First-principles data

We ran SCAN on Al2SeS (Cm) and found that its theoretical smallest direct gap is 2.696 eV.
We ran GW (G0W0 from PBE) on CuAu-ordered Ga2PAs (+2% isotropic strain within the (001) plane) and found that its theoretical smallest direct gap is 1.327 eV. As measured, GaP0.5As0.5 (alloy, F-43m) has a smallest direct gap of 2.04 eV (polycrystal, 1e+17 carriers per cm³, 300 K, electroreflectance).
When SiSn (P-3m1) (-2% [11-20] uniaxial strain) is calculated with evGW@r²SCAN (remark: doubtful), the theoretical smallest direct gap is 0.845 eV.
When MgCd3Zn2Se6 (Cm) (-0.5% biaxial strain in the (001) plane) is calculated with sX-LDA, the theoretical smallest direct gap is 1.697 eV.
When TiLa3O4Cl5 (Pnma) is calculated with r²SCAN+D3(BJ), the theoretical smallest direct gap is 3.984 eV.
When ZnCdCs4Ge2 (C2/m) is calculated with HSE06, the theoretical smallest direct gap is 0.826 eV.
We ran PBEsol+D3 on C6H4Br2O2Te (Pc) and found that its theoretical smallest direct gap is 2.208 eV.
We ran HSE06+D3 on C13H6F3I2N (P212121) (pressurized to 2 GPa) and found that its theoretical smallest direct gap is 2.942 eV and its hole mass (harmonic mean over directions) is 1.425 m_e.
When HgMg2Se2Te (Cm) is calculated with HSE06, the theoretical smallest direct gap is 1.887 eV.
We ran r²SCANh on CH4 (methane) (I-43m) (pressurized to 1.5 GPa) and found that its theoretical smallest direct gap is 9.574 eV.
We ran HSE06+D3(BJ) on Ga3InS4 (R3m) and found that its theoretical smallest direct gap is 2.195 eV and its hole mass (harmonic mean over directions) is 0.458 m_e.
We ran HSE06@PBE on PbMgSSe (P-6m2) (-0.8% isotropic strain within the (0001) plane) and found that its theoretical smallest direct gap is 1.569 eV.
When InLiCs2Cl6 (Fm-3m) is calculated with HSE06, the theoretical smallest direct gap is 4.341 eV, the shear modulus (Hill average) is 9.91 GPa, the Young's modulus (Hill average) is 25.76 GPa, the elastic constant C11 is 28.54 GPa, the elastic constant C12 is 17.87 GPa and the elastic constant C44 is 14.99 GPa.
We ran HSE06 on YGeTaO6 (P312) (-1% isotropic strain within the (0001) plane) and found that its theoretical smallest direct gap is 5.393 eV and its median energy of the optical transitions is 10.94 eV.
We ran PBEsol on Ag2Cs4PAs (Amm2) (+0.8% isotropic strain within the (100) plane) and found that its theoretical smallest direct gap is 0.934 eV.
We ran SCAN on Au2SiSe3 (Cmc21) and found that its theoretical smallest direct gap is 1.569 eV.
When scheelite-type BaMoO4 (I41/a) (-3% biaxial strain in the (001) plane) is calculated with TASK, the theoretical smallest direct gap is 5.108 eV. Measurements on unstrained BaMoO4 (scheelite, I41/a) find an optical gap of 4.47 eV (powder, ball-milled 30 min at 850 rpm, crystallite size 27 nm, UV-Vis absorption).
We ran rMGGAC on B2AsP (P-4m2) and found that its theoretical smallest direct gap is 1.264 eV.
When C18H4Cl4As4S4 (P-1) (-3% [001] uniaxial strain) is calculated with HSE06+D3(BJ), the theoretical smallest direct gap is 1.475 eV.
We ran rev-vdW-DF2 on GaS (gallium monosulfide) (R-3m) (-1% isotropic strain within the (10-10) plane) and found that its theoretical smallest direct gap is 1.389 eV. In experiments on GaS (3-layer polytype, R-3m), the band gap is 2.55 eV (film, room-temperature photoluminescence).
We ran LDA on ScOCl (scandium oxide chloride) (C2/m) and found that its theoretical smallest direct gap is 4.007 eV.
We ran HSE06 on Hg4CdZnS2Se4 (Cm) (+1.5% isotropic strain within the (100) plane) and found that its theoretical smallest direct gap is 0.598 eV.
We ran r2SCAN on BaCaSr2Zn2Bi4 (Cm) (-1.5% biaxial strain in the (001) plane) and found that its theoretical smallest direct gap is 0.176 eV.
We ran HSEsol on PbGe4O9 (lead tetragermanate) (C2) (+2.4% [100] uniaxial strain) and found that its theoretical smallest direct gap is 5.286 eV.
When dreyerite (bismuth vanadium tetraoxide) (+1.6% isotropic strain within the (100) plane) is calculated with DD-r²SCANH, the theoretical smallest direct gap is 4.327 eV.
When Zn2PbMg2Te5 (I-4m2) is calculated with MN15, the theoretical smallest direct gap is 3.009 eV.
We ran B1WC on SO2 (sulfurous anhydride) (Aea2) (-1% [010] uniaxial strain) and found that its theoretical smallest direct gap is 5.014 eV.
We ran vdW-DF-C09 on SbGa3Se6 (P21/m) and found that its theoretical smallest direct gap is 0.889 eV.
When C18H8N4O2 (P21/c) (pressurized to 1 GPa) is calculated with LAK, the theoretical smallest direct gap is 1.598 eV.
We ran LDA on chalcopyrite-type CuPN2 and found that its theoretical smallest direct gap is 2.131 eV.
We ran PBE0@PBE on B2S3 (P3121) and found that its theoretical smallest direct gap is 3.842 eV.
We ran PBEsol on Zn3NaKO4 (Cm) (+2.25% (001) biaxial strain, out-of-plane dimension fixed) and found that its theoretical smallest direct gap is 1.072 eV.